Computed values

Calculations on the TlGaSe2(100) surface (space group #15) with r2SCAN+rVV10 yield a surface energy of 0.27 J/m2.
With r2SCAN+rVV10, we obtain for ZnGa2HfS6 (space group #15) a density of 4.68 g/cm³, an energy above competing phases of 123 meV/atom and a cohesive energy of 4.33 eV/atom.
Calculations on Si2BAs (space group I-42d) with QSGW yield a least direct gap by QSGW of 0.94 eV.
Calculations on HfTiO4 (space group #14) with r2SCAN+U yield an energy of formation of -3.58 eV/atom. When HfTiO4 (orthorhombic alpha-PbO2 type, disordered, Pbcn) is measured, the formation enthalpy is -2034 kJ/mol (powder, 298 K, oxide-melt solution calorimetry with tabulated oxide enthalpies).
Calculations on Mo8Ge (space group R-3) (no spin) with r2SCAN yield an energy of formation of 0.00 eV/atom.
With r2SCAN, we obtain for GeNbO4 (space group #7) a volume of 11.5 Å³/atom.
With HSE06, we obtain for K2TbNb5O15 (space group #127) a volume of 13.2 Å³/atom.
Calculations on ZrP2O5F4 (space group #11) with r2SCAN+rVV10 yield a net moment of 0.00 μB/atom.